First-principles data

DFT-r2SCAN run on W₂RuAl₅ in P4/mmm finished: average DOS within approximately ±0.4 eV of the Fermi level = 0.521 states/eV per atom
WC run on Ti₃NbMn₄ in Pmmm (remark: doubtful: the average over energy may be far from the value at the Fermi level itself, and can even change the other way) finished: average DOS within approximately ±0.4 eV of the Fermi level = 1.024 states/eV per atom
mBEEF run on CoC4N6 in Pnnm finished: largest local magnetic moment (spin contribution) = 0.915 μB [experimental value: ordered moment 2.67 μB (for Co, neutron powder diffraction)]
DFT-r2SCAN run on HfRhNi2 in P4/mmm finished: a-axis length = 3.750 Å, c = 3.840 Å
GW (G₀W₀@r2SCAN) run on K₂Pd₃Te₄ in Fmmm, (0 0 1) slab, film 6.7 angstroms in thickness finished: calculated electronic band gap = 1.92 eV
DFT (LDA) run on FeMn₂S₄ in Cm, neutral Fe vacancy, 28 atoms per supercell (remark: doubtful) finished: average DOS within approximately ±0.4 eV of the Fermi level = 0.873 states/eV per atom, DOS spin polarization near EF = 4.27 %, total magnetic moment per cell = 0.407 μB, largest local magnetic moment (spin contribution) = 3.030 μB
PET-OMat-S (machine-learned potential) run on TaIrCu4 in F-43m, neutral Ta vacancy, 24-atom cell, from the pure elements finished: E_f = 3.52 eV
rVV10 run on Nb₂AgF₁₂ in P-1 finished: B0 = 18 GPa
DFT-PBEsol run on Mn₃V₉Si₄ in Pm-3m finished: average DOS within approximately ±0.4 eV of the Fermi level = 1.280 states/eV per atom, DOS spin polarization near EF = -8.62 %, largest local magnetic moment (spin contribution) = 0.337 μB
B3PW91 run on AlIn3O4 in Amm2 finished: formation energy referenced to the I4/mmm phases of InO and AlO = -17.37 meV atom⁻¹
rev-vdW-DF2 run on YZnSn in P63/mmc, La substituting for Y (next to 6 Zn), 1 in 12 (remark: doubtful: it includes the strain energy of another functional's geometry) finished: ΔE_sub = 0.05 eV
DFT-HSE06 run on HfZr2Cu in P4/mmm, (110) surface, 4.4 Å film finished: average DOS within approximately ±0.2 eV of the Fermi level = 0.669 states/eV per atom